How well do first-principles methods describe CsYbS2 (P63/mmc)?

Lattice constant c: calculated: r2SCAN 15.99 Å; HSE06 15.99 Å | experiment: 15.925 Å
Lattice constant a: calculated: HSE06 4.009 Å; r2SCAN 4.058 Å | experiment: 4.022 Å